First-principles data

Within MACE-MPA-0 (machine-learned potential), Ba1 O6 Pb1 Ta2 (P4/mmm) is found to have a volume of 14.0 Å³ per atom.
Within rev-vdW-DF2, Al2 O6 Sn1 Sr1 (P-3m1) is found to have a volume of 12.2 Å³ per atom.
Experimentally, unstrained Bi2 O2 Te1 (tetragonal layered, I4/mmm) has a = 3.98, c = 12.7 Å. Within r2SCAN, Bi2 O2 Te1 (I4/mmm) (+0.8% equibiaxial strain in (100)) is found to have a lattice constant c of 12.89 Å, a density of 9.315 g/cm³, a mean distance to the nearest neighbour of 2.564 Å, a shortest distance from O to its first shell of neighbours of 2.341 Å, a longest distance from O to its first shell of neighbours of 2.355 Å and a strain normal to the (100) plane of -0.600 %.
MgHfTiO5 (Cmc21) (+0.8% biaxial strain in the (001) plane) was studied in r2SCAN, where its volume equals 12.4 Å³ per atom.